Simulation summary

PBEsol run on WRuO4 (Cmmm), ε_biax = -2.25% in the (100) plane finished: calculated band-gap energy = 0.00 eV
PBE0 run on SnSiO4 (P-3m1) finished: calculated direct gap Eg,dir = 4.241 eV
PBE run on Sn4GeSi3 (Pmm2) finished: E_form = 0.15 eV/atom
MACE-MPA-0 (machine-learned potential) run on BaAl2SnO6 (R32), under 3 GPa finished: average volume per atom = 11.4 Å3/atom
GFN1-xTB (tight binding) run on hexagonal diamond tin (P63/mmc) finished: average volume per atom = 34.5 Å3/atom; vs experiment: Sn (I41/amd): volume 27.05 Å³/atom (diffraction)
LDA run on La2TiMnS6 (Fm-3m) finished: near-Fermi-level density of states (DOS, window half-width ≈ 0.2 eV) = 0.500 states/eV per atom, near-EF spin polarization = -24.18 %, maximum local spin moment = 2.012 μB
PBE run on TaVCSi (R3m) finished: lowest optical phonon frequency at Γ (imaginary shown as negative) = 137.4 cm^-1
SevenNet-0 (machine-learned potential) run on PtCoSi (F-43m) (remark: without LO-TO splitting) finished: top zone-centre optical mode = 361 cm^-1
PBEsol run on TiSiN2O (Cc), under biaxial strain of +2.4% in the (001) plane, other dimensions fixed finished: mean nearest-neighbour distance = 1.731 Å, minimum first-shell coordination distance d_min of Si = 1.654 Å, longest Si bond length in the first coordination shell = 1.765 Å
LAK run on NiCu2 (Fm-3m) finished: average volume per atom = 14.1 Å3/atom
PBE run on SnPb7 (Pmm2) finished: near-Fermi-level density of states (DOS, window half-width ≈ 0.2 eV) = 0.291 states/eV per atom
optB88-vdW run on LiMgSb (P4/nmm) finished: near-Fermi-level density of states (DOS, window half-width ≈ 0.2 eV) = 0.182 states/eV per atom, isotropic shear modulus μ (Hill approximation) = 26.27 GPa, Hill Young's modulus EH = 64.46 GPa, second-order elastic constant C11 = 78.55 GPa, second-order elastic constant C12 = 24.79 GPa, second-order elastic constant C13 = 20.90 GPa